DFT results

2H-ZnS | GW (G0W0@PBE) | calculated electronic band gap 3.18 eV; vs measured: band gap 3.91 eV (2H, 2 K, gap at Gamma)
FeB-type TiSi (Pnma, #62), under +1.2% shear between [100] and [010] | MACE-MPA-0 (machine-learned potential) | E(ε) − E(0) 0.902 meV per atom | σ$_{shear}$ 1.638 GPa
ordered Hf$_{0.2}$Zr$_{0.8}$O$_2$ (R-3m, #166) | PBE | lattice parameter a 3.613 Å | cell length c 44.25 Å | density 7.007 g/cm^3 | ⟨d$_{NN}$⟩ 2.207 Å
Cd$_5$HgSe$_3$Te$_3$ (Cm, #8), uniaxial strain ∥ [100]: +1% | PBEsol | E(ε) − E(0) 0.292 meV per atom | σ$_{uniaxial}$ (tensile > 0) 0.369 GPa
ZrS$_2$, free-standing 2D crystal | r2SCAN | E$_{vac}$ − E$_{CBM}$ 5.23 eV
GaAlP2 (P3m1) | PET-MAD-S 1.6 (machine-learned potential) | single-crystal elastic constant C44 40.13 GPa | Hill-averaged Poisson ratio 0.248 | theoretical Vickers hardness (H$_v$, empirical model) 7.376 GPa | aggregate compressional wave velocity V$_P$ 6.724 km s⁻¹ | speed of sound (shear waves, polycrystal) 3.893 km s⁻¹ | Debye temperature from elastic constants 470.5 K
ordered Hf$_{0.5}$Zr$_{0.5}$O$_2$ (I4$_1$/a, #88), +3% (001) biaxial strain, out-of-plane dimension fixed | TPSS (remark: doubtful) | hole effective mass (harmonic mean over directions) 1.392 m_e
Pd$_2$Fe$_3$ (R-3m, #166) | MACE-MPA-0 (machine-learned potential) | bulk modulus K 149 GPa
Mn$_2$PI (P3m1, #156) | rVV10 | calculated electronic band gap 0.00 eV
C40 TaSi$_2$ | WC | formation energy from the elements -0.54 eV per atom; vs measured: formation enthalpy -115.9 kJ/mol (298 K)
Zr3WRu2Si3 (Amm2), +1.5% biaxial strain in the (100) plane | MS2 | volume 16.2 A^3/atom
4H-SnS2 (P63mc) | optB86b-vdW | calculated lowest direct band-gap energy E$_{dir}$ 1.513 eV; vs measured: SnS2 (P-3m1): smallest direct gap 2.88 eV (optical measurement)